Computed values

Crystal	Space group	System	measured	Functional	Remark	Result
SnCs2Cl2I2	I4/mmm	-	-	PBEsol	-	volume 41.2 Å³ per atom
Cu5Rh	Cmmm	-	-	HISS	-	density of states within about 0.2 eV of the Fermi level 0.241 states/eV per atom
AuAgMg4Ba2Si2	Amm2	-	-	PBEsol	-	density of states within about 0.4 eV of the Fermi level 0.433 states/eV per atom; energy of mixing from BaMg2AuSi and BaMg2AgSi in the I4mm structure -0.185 meV/atom
(1 0 0)-oriented In2S3 surface	Imm2	film thickness 11.8 Å	-	PBEsol	-	ionization potential 6.33 eV
CrV2S4Se2	P3m1	selenium-site phosphorus (site 2 of 2), site fraction 1/8	-	r²SCAN+rVV10	doubtful: the moment doesn't fit the electron count, so bands are partly filled on this k-mesh	net spin moment of the cell 8.876 μB; largest spin moment on one atom 2.298 μB
zinc-blende AlP	-	aluminum-site iridium, site fraction 1/27	-	PBEsol	doubtful	net spin moment of the cell 0.248 μB; largest spin moment on one atom 0.064 μB
(1 1 0)-oriented CrInCs2I6 surface	Fm-3m	film thickness 12.5 Å	-	PBEsol	not the ground state	ionization potential 5.33 eV
Hg4Au3AgSe3S	P1	-	-	PBEsol	-	mean electron effective mass 0.23 electron masses
Ga2In2STe5	Cm	-	-	HSE06	-	shortest distance between two atoms 2.516 Å
Au3InGaSb	P21/m	(001) surface, 8.1 Å film	-	MACE-MPA-0 (machine-learned potential)	-	surface energy 0.46 J/m²
Ga12FeY4	Im-3m	neutral vacant yttrium site, relative to the pure elements, supercell of 34 atoms	-	HSE06	doubtful: it includes the strain energy of another functional's geometry	formation energy 3.33 eV
(1 0 0)-oriented Ag2BaGe2 surface	I4/mmm	film thickness 4.6 Å	-	PBEsol	-	surface energy 0.86 J/m²
CoTeBr	C2/m	two-dimensional (2D) nanosheet, layer count 3	-	rVV10	-	cleavage energy 0.42 J/m²
(1 1 0)-oriented ZnNi5Sc4 surface	P4/mmm	film thickness 6.6 Å	-	HSE06	-	computed band gap 0.00 eV
GaZnAu2Sr	I-4m2	-	-	vdW-DF-C09	-	density of states within about 0.4 eV of the Fermi level 0.450 states/eV per atom
Au2AgIn2Sn	P-4m2	Ni substituting for Au, 1 in 8	-	r²SCAN+rVV10	-	density of states within about 0.4 eV of the Fermi level 0.362 states/eV per atom
(1 0 0)-oriented AlCuPt2 surface	I4/mmm	film thickness 4.0 Å	-	PBEsol	-	density of states within about 0.2 eV of the Fermi level 0.416 states/eV per atom
Co2GeSi	R3	germanium-site zinc (site 2 of 2), site fraction 1/8	-	MACE-MPA-0 (machine-learned potential)	-	substitution energy 0.10 eV
(0001)-oriented Sn6GaIn8 surface	R-3	film thickness 12.7 Å	-	PBEsol	-	surface energy 0.43 J/m²
Zn3Cd5Se6Te2	R3m	neutral native tellurium interstitial, relative to the pure elements, supercell of 48 atoms	-	PET-OMat-S+D3(BJ) (machine-learned potential)	-	formation energy 1.30 eV
IrNiSn4	P4/mmm	-	-	PBEsol	-	elastic constant C33 173.5 GPa; elastic constant C44 37.70 GPa; Poisson's ratio (Hill average) 0.341; longitudinal speed of sound in a polycrystal 4.089 km/s; transverse speed of sound in a polycrystal 2.007 km/s; elastic Debye temperature 245.2 K
3R-GaCuO2	-	gallium-site sodium, 14.3% Na doping	-	PBEsol	-	net spin moment of the cell 2 μB; largest spin moment on one atom 0.221 μB
In5Sb2PS3	Pmm2	-	-	LDA	doubtful: the gap is so narrow that the bands may be crossed or inverted	computed band gap 0.05 eV
CsIO3	Pmn21	-	CsIO3 (R3m): band gap 4.2 eV (powder)	HSE06	-	computed smallest direct gap 4.480 eV
Nb2TiSi2	P4/mbm	-	-	r2SCAN	-	lattice constant a 6.667 Å; lattice constant c 3.494 Å
Al3Ga2AsSb4	Cm	-	-	PET-OMat-S (machine-learned potential)	-	elastic Debye temperature 277.8 K
Sn2Co2CuAg3	R-3m	neutral vacant tin site, 32-atom supercell	-	r2SCAN	-	density of states within about 0.4 eV of the Fermi level 0.423 states/eV per atom; spin polarisation near the Fermi level -31.69 %; largest spin moment on one atom 1.859 μB
(1 1 0)-oriented Ir4Ru surface	I4/m	film thickness 4.3 Å	-	optB88-vdW	-	density of states within about 0.2 eV of the Fermi level 1.964 states/eV per atom
4H-AgI	P63mc	sheet, 3 layers	-	r²SCAN+D3(BJ)	-	cleavage energy 0.25 J/m²
BN	F-43m	-	band gap 6.4 eV (zincblende, 300 K)	DD-PBE0	-	computed widest gap near the Fermi level 6.260 eV; computed gap between filled and empty levels 6.260 eV
FeLa2LiO6	R-3	lanthanum-site radium, site fraction 1/8	-	r2SCAN	not the ground state	lattice constant a 5.475 Å; lattice constant c 13.20 Å; mean distance from the doped site to its 9 nearest neighbours 2.783 Å; change in volume per atom 1.920 %
LiCl	-	(110) film, about 12 Å thick, with Na for the outermost Li	-	r2SCAN	-	computed band gap 3.94 eV